Calculated properties

Compound	Space group	System	Method	Remark	Result	experimental value
Hf2RuTiO8	Cmmm	-	N12	-	ΔHf -2.65 eV per atom	-
two-layer pseudowollastonite (CaSiO3)	-	-	rigid-ion Morse (force field)	-	mean atomic volume 13.5 A^3/atom	volume 13.27 Å³/atom (diffraction)
Ag2GaBTe4	I-4	-	PBEsol+D3	-	ΔHf 0.04 eV per atom	-
SnTiSSe3	P3m1	-	BEEF-vdW	-	density of states within about 0.2 eV of the Fermi energy 0.132 states/eV per atom	-
SbP3	R32	cell parameters taken from AsP3	r2SCAN+rVV10	-	density of states within about 0.2 eV of the Fermi energy 0.398 states/eV per atom; average electron speed at the Fermi level 4.577 10⁵ m/s	-
MgHgGe2As4	I-4	+1.2% uniaxial strain along [001]	hybrid DFT (HSE06)	-	theoretical smallest valence-to-conduction band gap at the same k-point 0.646 eV; E_strain 0.568 meV/atom; uniaxial stress (tension positive) 0.614 GPa	-
CsYTlInI6	R3	-	DFT-PBEsol	-	mean atomic volume 47.1 A^3/atom	-
LaIrGe2Si	I4mm	-	hybrid DFT (HSE06)	-	theoretical band-gap energy 0.00 eV	-
Ba6Te2S3Se	C2	-	PET-OMat-S (machine-learned potential)	without LO-TO splitting	ω_max(Γ) 194 cm⁻¹	-
TaVGe	I4/mmm	-	MACE-MPA-0 (machine-learned potential)	-	frequency of the lowest Γ-point optical mode (negative values denote imaginary frequencies) 82.47 cm⁻¹	-
Sr6S5Te	C2/m	cell parameters taken from Ba6S5Te	evGW@r2SCAN	-	theoretical smallest valence-to-conduction band gap at the same k-point 4.333 eV	-
MgAg2SnSe4	P-42m	+1.5% uniaxial strain along [001]	PET-MAD-S 1.6 (machine-learned potential)	without LO-TO splitting	ω_max(Γ) 296 cm⁻¹	-
VAg3Cu2	P4/mmm	-	DFT (r2SCAN)	not the ground state; doubtful	ΔHf 0.25 eV per atom	-
InPbSb2	R-3m	-	DFT (r2SCAN)	-	mean atomic volume 29.8 A^3/atom	-
CoPtBr6	R-3	-	DFT (r2SCAN)	without LO-TO splitting	ω_max(Γ) 215 cm⁻¹	-
AgCu2AsS4	I-42m	-	DFT-PBEsol	-	frequency of the lowest Γ-point optical mode (negative values denote imaginary frequencies) 36.97 cm⁻¹	-